Calculated properties

## Nb1 Ni2 Si4 Ti1 (space group No. 10)
MACE-MPA-0 (machine-learned potential) results
volume: 14 Å³ per atom

## D022 titanium trialuminide (space group No. 139)
PET-MAD-S 1.6 (machine-learned potential) results
volume: 16 Å³ per atom

## As2 Ga3 P1 (space group No. 156)
PET-MAD-S 1.6 (machine-learned potential) results
volume: 22 Å³ per atom

## Hf7V (space group P-6m2)
PET-OMat-S (machine-learned potential) results
volume: 21 Å³ per atom

## Ag1 Cu2 Sb1 (space group No. 166), at a pressure of 4.5 GPa
SevenNet-l3i5 (machine-learned potential) results
volume: 16 Å³ per atom

## Cd3 Mg4 O7 (space group No. 44), -0.5% [010] uniaxial strain
r²SCAN results
volume: 14 Å³ per atom

## ordered Sn0.25Si0.25Ge0.5 (space group No. 8)
GGA-PBE results
volume: 26 Å³ per atom

## calcium peroxide (space group No. 139)
optB88-vdW results
volume: 12 Å³ per atom

## rocksalt germanium selenide (space group No. 225)
LDA results
volume: 21 Å³ per atom
expt.: GeSe (Pnma): volume 22.91 Å³/atom (diffraction)

## C1 N2 Nb1 Ta1 V1 (space group No. 38)
GGA-PBEsol results
volume: 11 Å³ per atom

## Ge1 O4 Zr1 (space group No. 14)
GGA-PBEsol results
volume: 11 Å³ per atom
expt.: Ge1 O4 Zr1 (I41/a): volume 10.41 Å³/atom (diffraction)

## Ga1 In1 S1 Se1 (space group No. 160), +3% [11-20] uniaxial strain
PBE+D3(BJ) results
volume: 26 Å³ per atom

## BiSbSeTe2 (space group P21/m), +0.8% biaxial strain in the (010) plane
PBE+D3(BJ) results
volume: 31 Å³ per atom

## Mo1 Ru3 (space group No. 156)
GGA-PBE results
volume: 14 Å³ per atom

## CsCl-type LuAu, -1% isotropic strain within the (111) plane
SCAN results
volume: 21 Å³ per atom
expt.: unstrained LuAu (Pm-3m): volume 21.35 Å³/atom (diffraction)

## Cd5 S2 Se2 Te1 (space group No. 44)
Stillinger-Weber (force field) results
volume: 28 Å³ per atom